Calculated properties

At the DFT (LDA) level, HfTi₃CN₃ (Pm3̄m, cubic) (on the lattice of HfZr3CN3) shows a mean density of states in a window of roughly ±0.2 eV centred on EF of 0.424 states/eV per atom.

At the revTPSS level, NiAs-type PtSn (P6₃/mmc, hexagonal) (+1.5% biaxial strain in the (0001) plane) shows a mean density of states in a window of roughly ±0.2 eV centred on EF of 0.363 states/eV per atom, an average Fermi velocity of 10.03 10⁵ m/s, a strain energy per atom of 7.739 meV/atom and an average in-plane stress (tensile positive) of 3.921 GPa.

At the optB88-vdW level, LaCuC₂ (Cmcm, orthorhombic) shows a mean density of states in a window of roughly ±0.2 eV centred on EF of 0.192 states/eV per atom.

At the r²SCAN+rVV10 level, LaNiAl₃ (I4mm, tetragonal) shows a mean density of states in a window of roughly ±0.2 eV centred on EF of 0.533 states/eV per atom.

According to r²SCAN+SOC, MoRhPt₂Al₄ (P4mm, tetragonal) has a mean density of states in a window of roughly ±0.2 eV centred on EF of 0.573 states/eV per atom.

At the DFT (PBEsol) level, ZrSn₆ (Fm3̄m, cubic) (remark: doubtful: the k-mesh, or the interpolation on it, may be too coarse) shows a mean density of states in a window of roughly ±0.2 eV centred on EF of 0.693 states/eV per atom.

At the DFT (PBEsol) level, LuRhAu₂ (P4/mmm, tetragonal) shows a mean density of states in a window of roughly ±0.2 eV centred on EF of 0.140 states/eV per atom, a GH of 59.74 GPa, an isotropic Young's modulus in the Voigt–Reuss–Hill (VRH) scheme of 159.8 GPa, an elastic stiffness coefficient c11 of 236.5 GPa, an elastic stiffness coefficient c12 of 112.4 GPa and an elastic stiffness coefficient c13 of 138.3 GPa.

At the MS2 level, BaSr₂CaPd (P4/mmm, tetragonal) shows a mean density of states in a window of roughly ±0.2 eV centred on EF of 0.845 states/eV per atom.

According to DFT (PBEsol), Nb₆RhAu (Pm3̄, cubic) has a mean density of states in a window of roughly ±0.2 eV centred on EF of 0.964 states/eV per atom, a GH of 87.05 GPa, an isotropic Young's modulus in the Voigt–Reuss–Hill (VRH) scheme of 229.5 GPa, an elastic stiffness coefficient c11 of 391.4 GPa, an elastic stiffness coefficient c12 of 120.0 GPa and an elastic stiffness coefficient c44 of 64.17 GPa.

At the DFT (LDA) level, TiMo₂Si₂C₅ (R3m, rhombohedral) (+2% biaxial strain in the (0001) plane) shows a mean density of states in a window of roughly ±0.2 eV centred on EF of 0.404 states/eV per atom, a strain energy per atom of 10.32 meV/atom and an average in-plane stress (tensile positive) of 6.961 GPa.

At the SOGGA level, Ir₂AuZn₃ (Cmmm, orthorhombic) shows a mean density of states in a window of roughly ±0.2 eV centred on EF of 0.191 states/eV per atom.

When Mo (Im-3m) is measured, the plasma energy is 7.5 eV, the plasma energy is 7.46 eV (by Drude fit to optical constants), the plasma energy is 7.2 eV (295 K, Drude fit) and the product of resistivity and mean free path is 7.7 10⁻¹⁶ Ω m² (film, 295 K, by Fuchs' model, Fuchs-Sondheimer fit of resistivity against thickness). According to DFT (PBEsol), Mo (R-3m) has a mean density of states in a window of roughly ±0.2 eV centred on EF of 1.278 states/eV per atom, an average Fermi velocity of 4.277 10⁵ m/s, a Drude ħω_p (rms average over x, y and z) of 7.202 eV, an unscreened plasma energy in the basal plane of 7.615 eV, an intraband plasma energy for polarisation parallel to the c axis of 6.294 eV and a ρ × λ (directional average) of 5.062 10⁻¹⁶ Ω m².